Simulation summary

WC-type NbN in P-6m2
functional: SevenNet-0 (machine-learned potential)
elastic constant C44: 144.2 GPa
Poisson's ratio (Hill average): 0.292
longitudinal speed of sound in a polycrystal: 8.057 km/s
transverse speed of sound in a polycrystal: 4.364 km/s
elastic Debye temperature: 650.2 K
lab value: NbN (hexagonal epsilon-NbN, P63/mmc): Poisson's ratio = 0.272 (ceramic, 300 K, ultrasonic interferometry), longitudinal speed of sound = 8.77 km/s (ceramic, 300 K, ultrasonic interferometry), transverse speed of sound = 4.91 km/s (ceramic, 300 K, ultrasonic interferometry), Debye temperature = 738 K (ceramic, 300 K, from elastic constants, ultrasonic interferometry)

Sc4YN5 in I4/mmm
functional: PET-OMAD-S (machine-learned potential)
elastic constant C44: 149.8 GPa
Poisson's ratio (Hill average): 0.185
longitudinal speed of sound in a polycrystal: 9.108 km/s
transverse speed of sound in a polycrystal: 5.663 km/s
elastic Debye temperature: 815.5 K